Task: estimate the DFT (r2SCAN) result for CoMn2 (space group I4/mmm).
Answer: ε′(633 nm) 8.5 and ε″(633 nm) 21

Q: What does r²SCAN+U+rVV10 give for Cl6MgMn (space group C2)?
A: The local magnetic moment on Mn is 3.17 Bohr magnetons.

Q: What does DFT (r2SCAN) give for Hf4GeSi (space group I422)?
A: The second-order elastic constant C11 is 269 GPa, the second-order elastic constant C12 is 85.9 GPa, the second-order elastic constant C13 is 77.6 GPa, the second-order elastic constant C33 is 280 GPa, the second-order elastic constant C44 is 124 GPa and the second-order elastic constant C66 is 91.8 GPa.

Task: estimate the DFT (r2SCAN) result for Ca3SiO4Cl2 (space group P21/c).
Answer: V/N 17.2 Å³ per atom
As measured, it has a volume of 17.10 Å³/atom (diffraction).